{"formula": "Ga5As4Sb", "sg": "R3m", "xc": "DFT (r2SCAN)", "volume per atom [Å^3/atom]": 24}
{"formula": "TaMo5", "sg": "P-3m1, no. 164", "xc": "AM05", "volume per atom [Å^3/atom]": 16}
{"formula": "La2C", "sg": "P4/mmm, no. 123", "xc": "SevenNet-0 (machine-learned potential)", "volume per atom [Å^3/atom]": 26}
{"formula": "BeO", "sg": "P42/mnm", "case": "+1% uniaxial strain along [110]", "xc": "Tersoff (force field)", "volume per atom [Å^3/atom]": 8, "measured": "unstrained BeO (P42/mnm): volume = 6.97 Å³/atom (diffraction)"}
{"formula": "ordered Si0.5Sn0.5", "sg": "Pmna, no. 53", "xc": "DFT (LDA)", "volume per atom [Å^3/atom]": 25}
{"formula": "Nb2PdSi2", "sg": "Immm, no. 71", "case": "+1.5% axial strain in the [100] direction", "xc": "HSE12s", "volume per atom [Å^3/atom]": 15}
{"formula": "V5Pd", "sg": "Cmmm, no. 65", "case": "external pressure of 1.5 GPa", "xc": "hybrid DFT (HSE06)", "volume per atom [Å^3/atom]": 13}
{"formula": "CdBiSbF8", "sg": "Cm", "xc": "PET-MAD-S 1.6+D3(BJ) (machine-learned potential)", "volume per atom [Å^3/atom]": 15}
{"formula": "Sc3O4Br", "sg": "P4/mmm, no. 123", "xc": "rMS-RPBEl", "volume per atom [Å^3/atom]": 15}
{"formula": "Sc2Cd", "sg": "Cmcm", "xc": "hybrid DFT (HSE06)", "volume per atom [Å^3/atom]": 23}
{"formula": "Sr2Ir2GaGe", "sg": "P4mm", "xc": "vdW-DF3-opt1", "volume per atom [Å^3/atom]": 22}
{"formula": "Co2Zn2Ge", "sg": "P-3m1, no. 164", "case": "-2.4% axial strain in the [11-20] direction", "xc": "hybrid DFT (HSE06)", "volume per atom [Å^3/atom]": 13}
{"formula": "bromargyrite (AgBr)", "xc": "DFT (r2SCAN)", "volume per atom [Å^3/atom]": 24, "measured": "volume = 24.04 Å³/atom (diffraction)"}
{"formula": "ordered Ga0.25Al0.25In0.5P0.25As0.75", "sg": "Pmm2, no. 25", "xc": "optB88-vdW", "volume per atom [Å^3/atom]": 26}
{"formula": "MgTa2O6", "sg": "C2/m, no. 12", "xc": "DFT (PBEsol)", "volume per atom [Å^3/atom]": 12, "measured": "MgTa2O6 (P42/mnm): volume = 11.38 Å³/atom (diffraction)"}
{"formula": "HgSnBiAs", "sg": "I212121", "xc": "DFT (PBEsol)", "volume per atom [Å^3/atom]": 32}
{"formula": "VPt3", "sg": "Pm-3m", "case": "-1% uniaxial strain along [111]", "xc": "DFT (PBEsol)", "volume per atom [Å^3/atom]": 14, "measured": "unstrained VPt3 (Pm-3m): volume = 14.49 Å³/atom (diffraction)"}
{"formula": "La2Co2RhNi", "sg": "C2/m, no. 12", "xc": "DFT (r2SCAN)", "remark": "doubtful: it relaxed to a cell whose proportions differ from the given one's by over 8%", "volume per atom [Å^3/atom]": 17}
{"formula": "ordered Sn0.5Ge0.5O2", "sg": "I-4m2, no. 119", "case": "external pressure of 20 GPa", "xc": "PET-OMAD-S (machine-learned potential)", "volume per atom [Å^3/atom]": 11}
{"formula": "YZr2N3", "sg": "P-3m1, no. 164", "xc": "vdW-DF2", "volume per atom [Å^3/atom]": 14}
{"formula": "In5Sb3Te3", "sg": "Pmm2, no. 25", "xc": "hybrid DFT (HSE06)", "volume per atom [Å^3/atom]": 37}
{"formula": "Ba2Bi2O2Te2S", "sg": "C2/m, no. 12", "xc": "HSE12s", "volume per atom [Å^3/atom]": 28}
{"formula": "CoPt5Ni2", "sg": "I4/mmm, no. 139", "xc": "DFT (PBEsol)", "volume per atom [Å^3/atom]": 14}
{"formula": "TaNb6Pd", "sg": "Pm-3, no. 200", "xc": "BLYP", "volume per atom [Å^3/atom]": 19}
{"formula": "ordered ZnSiSb1.5As0.5", "sg": "C2, no. 5", "xc": "DFT (LDA)", "volume per atom [Å^3/atom]": 25}
{"formula": "SrIr2As2", "sg": "I4/mmm, no. 139", "xc": "SevenNet-0 (machine-learned potential)", "volume per atom [Å^3/atom]": 21}
{"formula": "MgZnO2", "sg": "P3m1", "case": "+2% biaxial strain in the (0001) plane", "xc": "SCAN", "volume per atom [Å^3/atom]": 12}
{"formula": "PbTe2", "sg": "Pa-3, no. 205", "xc": "rev-vdW-DF2", "volume per atom [Å^3/atom]": 40}
{"formula": "MgAg2Al2", "sg": "C2/m", "xc": "DFT (LDA)", "volume per atom [Å^3/atom]": 17}
{"formula": "LiBSe2", "sg": "I-42d", "xc": "DFT (PBEsol)", "volume per atom [Å^3/atom]": 17}
{"formula": "Ga2AlAsSe3", "sg": "Cm, no. 8", "xc": "DFT (PBEsol)", "volume per atom [Å^3/atom]": 24}
{"formula": "ZnO", "sg": "I4cm, no. 108", "case": "under biaxial strain of -1.5% in the (110) plane", "xc": "DFT (PBEsol)", "volume per atom [Å^3/atom]": 13, "measured": "unstrained ZnO (P63mc): volume = 11.90 Å³/atom (293 K, diffraction)"}